Calculated properties

We ran TM on CoB (Pnma, orthorhombic) (remark: doubtful: it includes the strain energy of another functional's geometry) and found that its relative total energy (Cmcm phase taken as zero) is -23.52 meV atom⁻¹.

When MgPt2In (I4/mmm, tetragonal) (+3% biaxial strain in the (001) plane) is calculated with optB88-vdW, the D(E) averaged from about 0.2 eV below to about 0.2 eV above EF is 0.486 states/eV per atom, the average band velocity magnitude at EF is 6.770 10⁵ m/s, the energy difference ΔE with respect to the unstrained lattice is 4.139 meV atom⁻¹ and the avg. in-plane stress (+ = tension) is 1.061 GPa.

When Sr3NF3 (Pm-3m) is calculated with r2SCAN, the ρ is 4.058 g/cm3, the mean nearest-neighbor separation is 2.575 Å, the unit-cell parameter a is 5.151 Å and the average distance from the Sr site to its 6 nearest neighbors is 2.575 Å.

We ran LDA on Lu2ZnSb (Amm2, orthorhombic) and found that its D(E) averaged from about 0.2 eV below to about 0.2 eV above EF is 0.619 states/eV per atom and its average band velocity magnitude at EF is 3.758 10⁵ m/s.

We ran r2SCAN on Al3B2As5 (R3m, rhombohedral) (-1.2% biaxial strain in the (10-10) plane) and found that its cell volume per atom is 18.9 Å^3/atom.

When TaPd (P4/mmm, tetragonal) is calculated with r2SCAN (remark: without LO-TO splitting), the highest phonon wavenumber at q = 0 (without LO–TO splitting) is 180 cm^-1.

When ZrTi2Ru3 (P4/mmm, tetragonal) is calculated with AM05, the D(E) averaged from about 0.2 eV below to about 0.2 eV above EF is 0.274 states/eV per atom.

We ran PBEsol on YTeBr (P4/nmm, tetragonal) and found that its second-order elastic constant C33 is 129.0 GPa, its second-order elastic constant C44 is 24.72 GPa, its Poisson's ratio from the Hill-averaged bulk and shear moduli is 0.306, its longitudinal sound velocity vl (polycrystalline) is 4.043 km/s, its polycrystalline shear wave velocity is 2.136 km/s and its Debye temperature derived from elastic moduli is 238.2 K.

When tetragonal BaO2 (I4/mmm) is calculated with DD-r2SCANH, the calculated VBM–CBM gap is 5.15 eV.

We ran rVV10 on InGaSe2Te (Cm, monoclinic) and found that its ΔEf is -0.38 eV/atom.

We ran PBEsol on HfTaPd10 (C2/m) and found that its ΔEf is -0.53 eV/atom.

When Zr3SeTe5 (P3m1, trigonal) (+0.8% biaxial strain in the (0001) plane) is calculated with r2SCAN+D3(BJ) (remark: without LO-TO splitting), the highest phonon wavenumber at q = 0 (without LO–TO splitting) is 230 cm^-1.

When ordered CsPbBr0.5Cl2.5 (Cm, monoclinic) is calculated with HSE06, the calculated Eg (direct) is 4.141 eV.

When ordered Ga0.2In0.8As (Cm, monoclinic) is calculated with PBEsol, the lowest Γ-point phonon frequency excluding acoustic modes (imaginary reported as negative) is 46.77 cm^-1.

We ran rVV10 on Hf3SSe4Te (P3m1, trigonal) (-1% uniaxial strain along [11-20]) and found that its cell volume per atom is 26.0 Å^3/atom.

When InTaO4 (Cmmm, orthorhombic) (on the lattice of GaTaO4) is calculated with HSE06, the mean nearest-neighbor separation is 1.934 Å and the average distance from the In site to its 6 nearest neighbors is 2.047 Å.

When NaDyS2 (R-3m, rhombohedral) (+1% biaxial strain in the (11-20) plane) is calculated with MACE-MPA-0 (machine-learned potential) (remark: without LO-TO splitting), the highest phonon wavenumber at q = 0 (without LO–TO splitting) is 260 cm^-1.

We ran GFN1-xTB (tight binding) on 3R-MoS2 (R3m) (+2% uniaxial strain along [1-100]) (remark: doubtful: it relaxed to a cell whose proportions differ from the given one's by over 8%) and found that its cell volume per atom is 18.0 Å^3/atom. Measurements on unstrained MoS2 (R3m) find a volume of 17.68 Å³/atom (diffraction).

We ran r2SCAN on Sn3As4 (P-43m, cubic) and found that its lowest Γ-point phonon frequency excluding acoustic modes (imaginary reported as negative) is 61.03 cm^-1, its average lattice thermal conductivity at 300 K is 9.905 W/m·K and its isotopically pure lattice thermal conductivity κ_pure at 300 K, averaged over x, y and z is 10.42 W/m·K.

When TiCo2Ge (I4/mmm, tetragonal) is calculated with PET-OMat-S (machine-learned potential), the cell volume per atom is 12.4 Å^3/atom.

When SnS (Cmc21, orthorhombic) (-4.5% biaxial strain in the (001) plane) is calculated with rev-vdW-DF2, the calculated VBM–CBM gap is 0.62 eV. Experiment gives unstrained SnS (orthorhombic, Pnma) a band gap of 1.08 eV.

We ran PBEsol on La2CaAl (P4/mmm, tetragonal) (remark: doubtful: two programs disagree under PBEsol) and found that its ħω_p (directional average) is 3.311 eV and its free-carrier plasma energy in the c direction is 3.587 eV.

When YRhF6 (R-3, rhombohedral) is calculated with r2SCAN (remark: doubtful), the average electron effective mass is 1.82 m₀.

When TiRuAl2 (Fm-3m) (on the lattice of TiAgAl2) is calculated with WC, the magnetization M is 0.12 μB per atom.

When ZnO (+0.5% uniaxial strain along [1-100]) is calculated with r2SCAN, the energy difference ΔE with respect to the unstrained lattice is 0.110 meV atom⁻¹ and the σ_uniaxial (tensile > 0) is 0.600 GPa.

We ran r2SCAN on Zr3GeO8 (I-42m, tetragonal) (-2% biaxial strain in the (110) plane) and found that its unit-cell parameter a is 5.007 Å, its c-axis length is 10.28 Å, its ρ is 6.114 g/cm3, its mean nearest-neighbor separation is 1.934 Å, its shortest bond length from Ge to its first coordination sphere is 1.762 Å and its longest Ge–neighbour distance in the first coordination sphere is 1.779 Å. As measured, unstrained Zr3GeO8 (I-42m) has a = 5.005, c = 10.452 Å (diffraction).

We ran PBEsol on ordered Ti0.5Hf0.5WN2 (Pmm2, orthorhombic) and found that its bulk modulus K is 332 GPa.

We ran r2SCAN on TlInSeCl6 (I-4, tetragonal) (-0.8% uniaxial strain along [001]) and found that its energy difference ΔE with respect to the unstrained lattice is 0.099 meV atom⁻¹ and its σ_uniaxial (tensile > 0) is -0.153 GPa.

When ordered Ba0.5Sr0.5HN (Amm2, orthorhombic) is calculated with MACE-MPA-0 (machine-learned potential), the cell volume per atom is 17.2 Å^3/atom.

When YZrAs2 (C2/m) is calculated with HSE06, the D(E) averaged from about 0.4 eV below to about 0.4 eV above EF is 0.348 states/eV per atom.

When ZrNbRu2 (P4/mmm, tetragonal) is calculated with r2SCAN, the D(E) averaged from about 0.2 eV below to about 0.2 eV above EF is 0.870 states/eV per atom, the average band velocity magnitude at EF is 3.457 10⁵ m/s, the ħω_p (directional average) is 4.834 eV, the basal-plane Drude plasma energy ħω_p is 4.861 eV, the free-carrier plasma energy in the c direction is 4.779 eV and the directionally averaged resistivity–mean free path product is 9.816 10⁻¹⁶ Ω m².

When RuAsP (Pmn21) (+3% biaxial strain in the (001) plane) is calculated with PET-OMat-S+D3(BJ) (machine-learned potential), the cell volume per atom is 16.1 Å^3/atom.